Computed values

## tetragonal GeO2, Al substituting for Ge, with the pure elements as reservoirs
rev-vdW-DF2 with HSE06 band edges results
remark: not checked against measurements
ΔHf (EF = E_VBM + Eg/2): -3.01 eV
q minimizing the formation energy E_f(q) at EF = Eg/2 above the VBM: -1 e

## NiSrGe (space group Pnma), axes b < a < c
DFT (r2SCAN) results
a-axis length: 5.718 Å
cell length b: 4.142 Å
c-axis lattice parameter: 11.421 Å
observed: a = 5.727, b = 4.174, c = 11.4 Å (orthorhombic anti-SnFCl type, 300 K, Pnma setting, X-ray diffraction, on the paper's own axes)

## Ge(100)-(2×1), with one OH and one H on each dimer, and every OH on the same side of the row, band of the bend of OH bonded to Ge (the lower in wavenumber of 2 such; one mode per cell) at the reacting site after the step O-H* + SiMe3(NMe2) → O-SiMe3* + HNMe2, 1.3 nm² cell
rev-vdW-DF2 results
remark: not checked against measurements; the product may have lower forms
infrared intensity per cell for polarization perpendicular to the surface: 25 km/mol

## Mo5Si3 (space group I4/mcm), (101) face, outer planes as cut: Si/Mo/MoSi/Mo at depths of 0.0/0.3/0.4/0.5 Å, axes: 9.7 × 9.7 × 4.9 Å
optB88-vdW//rev-vdW-DF2 results
remark: not checked against measurements
WF: 4.65 eV